Simulation summary

orthorhombic CsCuO2 (Cmcm, #63) | r²SCAN | atomic volume: 21.9 Å³/atom; vs experiment: volume 21.59 Å³/atom (diffraction)
tetragonal InGaBi2 (P-4m2, #115) | PET-OMAD-S (machine-learned potential) | atomic volume: 34.7 Å³/atom
cubic LuRu (Pm-3m, #221) | HSE06 | atomic volume: 18.4 Å³/atom; vs experiment: volume 18.45 Å³/atom (diffraction)
orthorhombic Mg3Au2Cu (Cmmm, #65) | r²SCAN+rVV10 | atomic volume: 16.6 Å³/atom
tetragonal PdIr7Si4 (I-42m, #121) | r²SCAN | atomic volume: 14.8 Å³/atom
orthorhombic Y2AgGe (Amm2, #38) | MS-PBEl | atomic volume: 24.3 Å³/atom
cubic K2NaAs (F-43m, #216) | MACE-MPA-0 (machine-learned potential) | atomic volume: 28.6 Å³/atom
triclinic Ti8Al2BiSb (P-1, #2) | r²SCAN | atomic volume: 17.6 Å³/atom